Ca2MgSi2O7 in P-421m by DFT-r2SCAN -> elastic modulus C66 63.9 GPa; vs observed: C66 = 54 GPa (295 K, piezoelectric resonance)
monoclinic LaPO4 by DFT-r2SCAN -> elastic modulus C66 47.5 GPa
YCu2 in Imma by DFT-r2SCAN -> elastic modulus C66 11.6 GPa
Bi2ZnB2O7 in Pba2 by DFT-r2SCAN -> elastic modulus C66 48.5 GPa
B2 YMg by DFT-r2SCAN -> elastic modulus C66 45.5 GPa